crystal  space group  case  functional  result  expt.
In2Al2As3Sb  Pmm2  -  GW (G0W0@r2SCAN)  theoretical Eg^dir 1.182 eV  -
chalcopyrite CuBS2  -  +0.5% uniaxial strain along [110]  SCAN  theoretical Eg^dir 1.955 eV  unstrained CuBS2 (I-42d): band gap = 3.61 eV (powder, UV-Vis diffuse reflectance)
1T-stannic sulfide  -  -  LDA  theoretical Eg^dir 1.604 eV  smallest direct gap = 2.88 eV (optical measurement)
Li2SiSSe2  Imm2, #44  -  LC-ωPBE  theoretical Eg^dir 6.328 eV; VRH shear modulus G 15.55 GPa; Young's modulus (Voigt–Reuss–Hill average) 41.39 GPa; isotropic Poisson ratio (VRH) 0.331; polycrystalline longitudinal sound velocity 4.460 km s⁻¹; transverse acoustic velocity vT in polycrystalline form 2.241 km s⁻¹  -
In2Cu2SO3  Cm, #8  -  HSE06  theoretical Eg^dir 1.491 eV  -
In3AlAs4  P3m1  +0.75% biaxial strain in the (0001) plane  HSE06  theoretical Eg^dir 0.789 eV; strain energy Es 1.258 meV/atom; mean in-plane stress σ∥ (positive = tensile) 0.984 GPa  -
GaBr2I  C2/m  at 2 GPa  HSE06+D3  theoretical Eg^dir 3.849 eV  -
SrCsH2F  P4/mmm, #123  at 1.5 GPa  DD-r2SCANH+SOC  theoretical Eg^dir 5.316 eV  -
Al3GaP3Sb  Amm2, #38  -  N12-SX  theoretical Eg^dir 1.263 eV  -
Cs2SrF4  I4/mmm  -1% biaxial strain in the (001) plane  HISS+SOC  theoretical Eg^dir 8.745 eV; strain energy Es 1.085 meV/atom; mean in-plane stress σ∥ (positive = tensile) -0.743 GPa  -
BiNaK2  F-43m, #216  -  HSE06  theoretical Eg^dir 0.581 eV  -
Hg2Te2Se3S  Cm, #8  -1.5% biaxial strain in the (001) plane  CAM-B3LYP+SOC  theoretical Eg^dir 3.422 eV  -
B2PSb  R3m, #160  +4.5% biaxial strain in the (0001) plane  PBEsol  theoretical Eg^dir 0.837 eV  -
Cu2ThK2S4  C2/m, #12  at 4.5 GPa  HISS  theoretical Eg^dir 2.180 eV  Cu2ThK2S4 (C2/m) at ambient pressure: band gap = 2.17 eV (optical measurement)
strontium nickelate  P6_3mc, #186  -  DD-PBE0  theoretical Eg^dir 3.484 eV  -
chalcopyrite silver aluminium diselenide  I-42d, #122  +2% uniaxial strain along [001]  GLLB-SC  theoretical Eg^dir 2.563 eV  unstrained AgAlSe2 (chalcopyrite, I-42d): band gap = 2.55 eV